monoclinic InGa3N3As (#8) / PET-OMat-S (machine-learned potential) / volume: 15 Å³/atom
rhombohedral ordered CsBa1.5Sr1.5 (#160), uniaxial [0001] strain of +2% / DFT-PBE / lattice constant a: 7.220 Å / lattice constant c: 36.19 Å / density: 2.868 g/cm³ / mean distance to the nearest neighbour: 4.421 Å / shortest distance from Cs to its first shell of neighbours: 4.421 Å / longest distance from Cs to its first shell of neighbours: 4.561 Å
Hf2SSeTe2 (P3m1) / PBE+D3(BJ) / calculated band gap: 0.0 eV
hexagonal ordered Cd0.5Zn0.5Se (#186), -3% isotropic strain within the (0001) plane / HSE06@PBE / calculated smallest direct gap: 1.527 eV; vs experiment: unstrained Cd0.5Zn0.5Se (alloy, F-43m): band gap = 2.1 eV (experimental value quoted from Adachi's 2009 compilation)
orthorhombic Ni6AlBi (#25) / DFT-PBEsol (remark: doubtful) / density of states within about 0.2 eV of the Fermi level: 0.777 states/eV per atom
tetragonal YNbO4 (#115) / PBE0 / calculated band gap: 3.8 eV; vs experiment: YNbO4 (monoclinic fergusonite, C2/c): band gap = 4.55 eV (powder, UV-vis diffuse reflectance)
trigonal Cs2AgFeF6 (#164) / DFT-r2SCAN / net moment: 0.2 μB/atom
monoclinic CoPtNi2Si4 (#6), +1% isotropic strain within the (001) plane / DFT-PBEsol / calculated band gap: 0.0 eV
MnGa2O4 (Fd-3m) / DFT-HSE06 / calculated smallest direct gap: 3.129 eV / largest spin moment on one atom: 4.023 μB; vs experiment: ordered moment = 3.6 μB (spinel, for Mn, Mn2+ on tetrahedral A sites, neutron diffraction)
tetragonal Zr9Fe2Sb4 (#127) / DFT-PBE / lattice constant a: 12.92 Å / lattice constant c: 3.839 Å
hexagonal-diamond Ge (#194), uniaxial [11-20] strain of +0.5% / GFN1-xTB (tight binding) (remark: without LO-TO splitting) / top optical phonon: 231 cm-1; vs experiment: unstrained Ge (4-layer polytype, P63/mmc): highest zone-centre phonon = 299 cm⁻¹ (powder, Raman)
monoclinic LaYF6 (#10) / SCAN / calculated smallest direct gap: 7.751 eV